Computed values

| compound | symmetry | case | method | theoretical band gap E$_g$ [eV] | measured |
|---|---|---|---|---|---|
| 2H-WTe$_2$ | - | two-dimensional crystal, 2 monolayers | r2SCAN+rVV10 | 1.12 | WTe2 (1T' monolayer, Pmn21): band gap = 0.06 eV (monolayer, film, doped, ARPES) |
| (110)-oriented Cu$_2$HfSe$_2$Te surface | C2/m | 11.5 Å thin film | HSE06 | 1.60 | - |